spinel CoCr2O4
functional: RPBE
spin moment of cobalt: 2.28 μ_B
spin moment of chromium: 2.40 μ_B

rock-salt AgBr in Fm-3m
functional: RPBE
TO phonon wavenumber at the Brillouin zone centre: 44.2 1/cm
measured: zone-centre TO phonon 79 cm⁻¹ (NaCl type)

rock-salt KCl in Fm-3m
functional: vdW-DF-cx
stiffness matrix element C33: 42.2 GPa
stiffness matrix element C44: 6.0 GPa
stiffness matrix element C66: 6.0 GPa
measured: C44 6.25 GPa (single crystal, 293 K, ultrasonic)

tetragonal CrO4Y in I41/amd
functional: PBE0
spin moment of chromium: 0.76 μ_B

tetragonal PbTiO3 in P4mm
functional: r2SCANh
volume per atom: 13.2 Å³ per atom
measured: volume 12.66 Å³/atom (90 K, diffraction)

rock-salt AgCl in Fm-3m
functional: PBE+D3
K0: 50 GPa
measured: bulk modulus 44 GPa (adiabatic)

ErAG (Al5Er3O12)
functional: MS2
formation energy from the elements: -3.40 eV atom⁻¹

mullite-type BiMn2O5
functional: PBE+U
volume per atom: 12.2 Å³ per atom
measured: volume 11.59 Å³/atom (diffraction)

orthorhombic CdCsGdSe3 in Cmcm
functional: vdW-DF-cx
a-axis lattice constant: 4.263 Å
b: 15.757 Å
cell length c: 11.069 Å
measured: a = 4.278, b = 15.832, c = 11.155 Å (153 K, diffraction, on the paper's own axes)

scheelite-type CaMoO4 in I41/a
functional: HSE06+D3
K0: 86 GPa
measured: bulk modulus 81.5 GPa (scheelite, 298 K, isothermal, K' fixed at 4, high-pressure X-ray diffraction)

tetragonal ClMoNa3O4 in P4/nmm
functional: r2SCAN
formation energy from the elements: -2.21 eV atom⁻¹

monoclinic AgIn3K2Se6 in C2/c
functional: r2SCAN+D4
volume per atom: 30.2 Å³ per atom
measured: volume 29.69 Å³/atom (293 K, diffraction)

Ge
functional: PBE
a-axis lattice constant: 5.761 Å
measured: a = 5.66 Å

rock-salt CTi in Fm-3m
functional: PET-OMat (a learned potential that was trained on PBE), at its own relaxed structure and not DFT's
formation energy from the elements: -0.81 eV atom⁻¹
measured: formation enthalpy -183.4 kJ/mol (298 K)

skutterudite IrSb3
functional: vdW-DF3-opt2
longitudinal acoustic velocity (vL): 4.48 km/s
transverse acoustic velocity: 2.59 km/s
Debye temp.: 289 K
measured: longitudinal speed of sound 4675 m/s (skutterudite, 298 K, ultrasonic), transverse speed of sound 2717 m/s (skutterudite, 298 K, ultrasonic), Debye temperature 303 K (skutterudite)

orthorhombic BrOTi in Pmmn
functional: vdW-DF3-opt2
spin moment of titanium: 0.00 μ_B

trigonal As2Mn2Zn in P-3m1
functional: revPBE+D3
remark: D3 may have made this false
volume per atom: 17.2 Å³ per atom
measured: volume 19.13 Å³/atom (diffraction)

demicheleite-(Cl) (BiClS)
functional: r2SCAN, corrected for spin-orbit coupling
formation energy from the elements: -0.67 eV atom⁻¹
measured: formation enthalpy -208 kJ/mol (give or take 0.023, at 298 K, from decomposition pressures)

α-Dy2S3
functional: r2SCAN0
volume per atom: 21.3 Å³ per atom
measured: volume 21.38 Å³/atom (diffraction)

monoclinic B3Ca4GdO10 in Cm
functional: PBE0
optical permittivity ε_opt: 2.90

orthorhombic Mn2O4Si in Pnma
functional: optB88-vdW
spin moment of manganese: 4.13 μ_B
measured: ordered moment 5 μB (orthorhombic, for Mn, 4.2 K)

α-Zr in P63/mmc
functional: HSEsol
effective isotropic shear modulus μ: 51.9 GPa
E (polycrystalline average): 133 GPa
ν_iso: 0.285
stiffness matrix element C11: 176 GPa
stiffness matrix element C12: 64.2 GPa
stiffness matrix element C13: 65.8 GPa
measured: shear modulus 35 GPa (hcp), Young's modulus 94.5 GPa (hexagonal, 298 K), Poisson's ratio 0.34 (298 K), C11 144 GPa, C12 72.8 GPa (hcp, single crystal, 298 K), C13 65.3 GPa (single crystal, 298 K)

CsBi3Se5 in Pnma, on the r2SCAN+rVV10 structure
functional: r2SCAN0
calculated minimum direct energy gap: 2.33 eV

Heusler Co2SiTi
functional: r2SCAN
magnetic moment per atom: 0.50 μB per atom
measured: saturation moment per atom 0.49 μB (L2_1 Heusler, 5 K, SQUID magnetometry)

defect chalcopyrite HgGa2S4 in I-4
functional: r2SCAN+rVV10, corrected for spin-orbit coupling
calculated minimum direct energy gap: 2.05 eV
measured: smallest direct gap 2.84 eV (thiogallate, 300 K, optical)

pyrochlore O7Ti2Yb2
functional: PBE0
formation energy from the elements: -3.36 eV atom⁻¹

NdGaO3 in Pnma
functional: r2SCAN0
remark: without LO-TO splitting
maximum zone-center phonon frequency (no LO-TO splitting): 736 1/cm

BaB6 in Pm-3m
functional: r2SCAN
formation energy from the elements: -0.48 eV atom⁻¹
measured: formation enthalpy -79.6 kcal/mol (298 K)

AlB2-type B2Mn
functional: vdW-DF-cx
spin moment of manganese: 2.17 μ_B
measured: ordered moment 2.6 μB (for Mn, 77 K)

CrOCl in Pmmn
functional: PBE
calculated band-gap energy: 1.24 eV
measured: band gap 2.8 eV (bulk)

Heusler AlMn2V in Fm-3m
functional: r2SCAN0
magnetic moment per atom: 1.23 μB per atom
measured: saturation moment per atom 0.5 μB (L2_1 Heusler)

ilmenite-type MnO3Ti
functional: PBE+D3
remark: D3 may have made this false; the highest of several in any direction
wavenumber of the LO mode at the zone centre: 664 1/cm